| Compound | Space group | System | Functional | Result | experiment |
|---|---|---|---|---|---|
| Cs3Au3P2 | R-3m | - | PET-OMat-S (machine-learned potential) | atomic volume 34 Å³/atom | - |
| CdMg5S4Te2 | P3m1 | - | SevenNet-0 (machine-learned potential) | G_Hill 15.69 GPa; E_Hill 42.08 GPa; elastic constant C11 69.00 GPa; elastic constant C12 35.92 GPa; elastic constant C13 30.50 GPa; elastic constant C33 64.93 GPa | - |
| LiSr2CuO4 | P4/mmm | on the lattice of LiSr2AgO4 | r2SCAN | average nearest-neighbor distance ⟨dNN⟩ 2.109 Å; mean distance d_avg of the 4 nearest atoms from the Cu site 1.888 Å | - |
| W | Pm-3n | -0.75% (001) biaxial strain | r2SCAN | crystallographic density Dx 19.15 g cm⁻³; average nearest-neighbor distance ⟨dNN⟩ 2.588 Å; distance from tungsten to the closest atom in its first coordination shell 2.507 Å; maximum first-shell bond length around tungsten 3.094 Å; relative change in the (001) interplanar spacing 0.363 % | unstrained W (β (A15, Cr3Si type), Pm-3n): density 19.1 g/cm³ (pycnometric) |
| CaAuGe | P63/mmc | - | PBEsol | atomic volume 21 Å³/atom | CaAuGe (Pnma): volume 20.76 Å³/atom (diffraction) |
| C15 ZrCr2 | - | - | r2SCAN | lowest optical-branch frequency at the BZ center (negative for an imaginary mode) 189.3 cm^-1 | - |
| L12 CrNi3 | - | +2% strain along the [001] axis, no transverse cell relaxation | SevenNet-l3i5 (machine-learned potential) | ΔE vs. the undeformed cell 3.658 meV/atom; σ (uniaxial, tension positive) 5.202 GPa | - |
| Ta2V3 | Fmmm | - | rev-vdW-DF2 | atomic volume 15 Å³/atom | - |